Computed values

According to HSE06, cubic Mn in Pm$\bar{3}$n has an atomic volume of 10 Å³ per atom. As measured, Mn (I-43m) has a volume of 12.20 Å³/atom (diffraction).
At the LDA level, AsP in P-3m1 (at 6 GPa) shows an atomic volume of 18 Å³ per atom.
According to PET-MAD-S 1.6 (machine-learned potential), trigonal Ba1 F6 Nb2 in P$\bar{3}$1m has an atomic volume of 15 Å³ per atom.
At the LDA level, monoclinic Cd1 Ga2 Se2 Te2 in C2 shows an atomic volume of 27 Å³ per atom.